Calculated properties

| compound | symmetry | system | functional | result | expt. |
|---|---|---|---|---|---|
| monoclinic AgAuS2 | No. 12 | +0.75% biaxial strain in the (010) plane | rev-vdW-DF2 | mean atomic volume 21 Å³/atom | - |
| orthorhombic Ca2Ga2O5 | No. 46 | +2.4% uniaxial strain along [010] | r²SCAN | unit-cell parameter a 14.44 Å; b-axis lattice constant 5.723 Å; lattice parameter c 5.353 Å; theoretical density 4.498 g cm⁻³; mean NN distance 1.988 Å; smallest first-neighbour distance of gallium 1.827 Å | - |
| 3R-Nb2CS2 | - | +1.6% uniaxial strain along [11-20] | r2SCAN+D3(BJ) | DOS within ~0.2 eV of EF 0.313 states/eV per atom; ΔE vs. the undeformed cell 3.092 meV atom⁻¹; applied uniaxial stress (σ > 0 for tension) 4.017 GPa | - |
| diamond cubic Si | Fd-3m | - | optPBE-vdW | mean atomic volume 21 Å³/atom | volume 20.02 Å³/atom (298 K, diffraction) |
| rhombohedral LiScPb2O6 | No. 146 | - | r²SCAN | me* 0.42 m_0 | - |
| IrCu3Al6 | P3m1 | - | PET-OMat-S (machine-learned potential) | Hill shear modulus 62.19 GPa; Young's modulus E in the Hill approximation 157.9 GPa; elastic stiffness coefficient c11 193.7 GPa; elastic stiffness coefficient c12 84.06 GPa; elastic stiffness coefficient c13 52.69 GPa; elastic stiffness coefficient c33 262.6 GPa | - |
| monoclinic TiVRh | No. 13 | - | PET-MAD-S 1.6 (machine-learned potential) | mean atomic volume 14 Å³/atom | - |
| InCoS2 | P63/mmc | - | r²SCAN | E_form -0.4 eV/atom | - |